First-principles data

Task: estimate the DFT-PBEsol result for Fe2PdPtTe8 (iron palladium platinum telluride) (#12).
Answer: volume 23 Å³/atom

Q: What does DFT-PBEsol give for Y2NiPdAs2 (yttrium nickel palladium arsenide) (#26) (under uniaxial strain of +1.6% in the [010] direction)?
A: The volume is 19 Å³/atom.

Q: What does DFT-r2SCAN give for Pt5PbP (platinum lead phosphide) (#123) (biaxial ε_∥ = +2.4%, (110) plane)?
A: The volume is 17 Å³/atom.

Task: estimate the DFT-PBEsol result for CuRh2Se4 (Fd-3m).
Answer: volume 19 Å³/atom

Task: estimate the rev-vdW-DF2 result for In2Ga2Te3S3 (#8).
Answer: volume 27 Å³/atom

Q: What does PET-OMat-S (machine-learned potential) give for Rb3TcH6 (rubidium technetium hydride) (#225)?
A: The volume is 18 Å³/atom.

Q: What does BEEF-vdW give for NdY2O4Cl (#123)?
A: The volume is 18 Å³/atom.

Q: What does DFT-r2SCAN give for SiPb (#119)?
A: The volume is 24 Å³/atom.

Task: estimate the r²SCAN+rVV10 result for Ni5AgIn9 (P31m).
Answer: volume 18 Å³/atom

Q: What does DFT-PBEsol give for Mo3Sb (molybdenum antimonide) (#223) (biaxial ε_∥ = +1%, (001) plane)?
A: The volume is 16 Å³/atom.

Q: What does DFT-PBEsol give for BaSr3SeTe3 (#38) (biaxial ε_∥ = +2%, (010) plane)?
A: The volume is 37 Å³/atom.

Task: estimate the DFT-PBEsol result for β-elemental thallium.
Answer: volume 28 Å³/atom
When Tl (Im-3m) is measured, the volume is 29.25 Å³/atom (diffraction).